BaSrYAlO5 (Ima2, No. 46) | PBEsol ΔSCF, scaled to measurement | estimated lowest 4f→5d absorption energy of Ce³⁺ 2.80 eV
Sr3LuInO6 (R-3c, No. 167) | PBEsol ΔSCF, scaled to measurement | estimated lowest 4f→5d absorption energy of Ce³⁺ 2.57 eV
SrCa2Al2N4 (Pnna, No. 52) | PBEsol ΔSCF, scaled to measurement | estimated lowest 4f→5d absorption energy of Ce³⁺ 2.59 eV
LiSr2Mg2AlN4 (P21/c, No. 14) | r2SCAN+U ΔSCF, scaled to measurement | estimated lowest 4f→5d absorption energy of Ce³⁺ 1.85 eV
Sr3YScO6 (R-3c, No. 167) | r2SCAN+U ΔSCF, scaled to measurement | estimated lowest 4f→5d absorption energy of Ce³⁺ 2.05 eV
LuAlO3 (Ia-3, No. 206) | r2SCAN+U ΔSCF, scaled to measurement | estimated lowest 4f→5d absorption energy of Ce³⁺ 2.71 eV
LaMgAlSiN4 (P31, No. 144) | r2SCAN+U ΔSCF, scaled to measurement | estimated lowest 4f→5d absorption energy of Ce³⁺ 2.26 eV
CaLaAlSiN4 (I-4) | PBEsol ΔSCF, scaled to measurement | estimated lowest 4f→5d absorption energy of Ce³⁺ 2.55 eV